[GGA-PBEsol] B2 MnRh, ↑↑ spin arrangement: cell volume per atom = 13 Å3/atom [experimental value: MnRh (Pm-3m): volume 14.20 Å³/atom (diffraction)]
[SCAN] TaNbC2 in P-6m2, external pressure of 20 GPa: cell volume per atom = 10 Å3/atom
[PET-OMat-S (machine-learned potential)] Cr2AuSe4 in Fd-3m: cell volume per atom = 22 Å3/atom
[GGA-PBEsol] Nb5W2 in R-3m: cell volume per atom = 17 Å3/atom
[SCAN] InGaAsSb in P3m1: cell volume per atom = 28 Å3/atom
[GGA-PBEsol] PuIn2 in Fd-3m: cell volume per atom = 25 Å3/atom
[HSE06+D3] C7H5P in Pc: cell volume per atom = 13 Å3/atom
[PET-OMAD-S (machine-learned potential)] MgCd2Hg2Te5 in C2/m: cell volume per atom = 27 Å3/atom